First-principles data

Compound; Space group; Case; Method; Remark; Computed band gap E_g [eV]; observed
Nb2CSTe; Cm, #8; -; PBEsol+DMFT; -; 0.00; -
BaSrMgP2; Cm, #8; -; PBEsol; -; 1.00; -
Mn2Co3Al; Cmmm; +2.25% biaxial strain in the (100) plane; HSEsol; -; 0.00; -
Rh2Ni2Mg3In; Fmmm, #69; (100) plane strained biaxially by -1.5%; HSE03; -; 0.00; -
Cu2Ga2Se3Te; C2; +2.4% shear strain between [100] and [010]; vdW-DF3-opt2; doubtful: the gap is so narrow that the bands may be crossed or inverted; 0.05; -
Pt3Se8; R-3; -; r2SCAN-L; -; 0.00; -
AlBAs2; P-4m2, #115; +0.8% uniaxial strain parallel to [001]; LDA; -; 0.48; -
HgZn4S4Te; R3m; -; HSEsol+SOC; -; 0.44; -
Co2AlGe2; P-3m1; -; HSE12s+SOC; -; 0.00; -
ScInGaN3; P3m1, #156; -; WC; -; 1.54; -
Y2ScN2; Cm; -; HSE06; -; 0.00; -
AlB2P2Sb; P3m1, #156; -; vdW-DF3-opt2; -; 0.38; -
ordered La2TiMg0.5Zn0.5N; I4/mmm, #139; -; HISS; -; 0.00; -
Au2InAlS2Se2; C2; -; LMBJ; -; 2.01; -
BaBO3; P1, #1; at p = 1.5 GPa; evGW0@r2SCAN; -; 5.87; -
Hg2MgZn3S6; Cm, #8; -; B3LYP; -; 2.16; -
AgZnVSO3; P1, #1; -; PBEsol; -; 1.30; -
KSrHf2O6; P4/mmm, #123; in the KSrNb2O6 lattice; r2SCAN; -; 0.00; -
TaVTi4Ga2; I4/mmm; +2% biaxial strain in the (001) plane; v2-sregTM; -; 0.00; -
LaY3Sb2Se2; Pm, #6; -; vdW-DF2; -; 0.00; -
BiInSe2; R3m, #160; in the YInSe2 lattice; HSE06; -; 0.58; -
HgGa2S2Se2; C2, #5; at p = 1 GPa; PBEsol+D3(BJ); -; 1.24; -
RbInS2; I4/mcm; -; HSE06; -; 3.29; -
ordered InP0.6As0.4; C2, #5; -; DD-RSH-CAM; -; 0.91; InP0.6As0.4 (alloy, F-43m): band gap = 0.93 eV (film, 4 K, photoluminescence)
ordered Sc0.25In0.25Al0.5N; C2/m, #12; (100) plane strained biaxially by -0.8%; GW (G0W0@r2SCAN); -; 3.33; -
ordered Mo0.5W0.5Se3; C2/m, #12; -; HSE06; -; 0.00; -
MoNi5; Cmmm, #65; -; PBEsol; -; 0.00; -
Sr2WO5; C2/c, #15; (001) plane strained biaxially by -2.4%; r2SCAN; -; 2.88; unstrained Sr2WO5 (Pna21): band gap = 4.0 eV (powder, UV-vis diffuse reflectance)
Ba2Zn3; R-3m, #166; in the Ba2Au3 lattice; LDA; -; 0.00; -
Cd2Pb2ZnSe5; R3m, #160; -; revTPSS; -; 0.68; -
Li3AlGa2O6; P-31m, #162; -; HSE06; -; 6.44; -
TaPt2S3Te3; Cm, #8; -; HSE06+D3(BJ); -; 0.00; -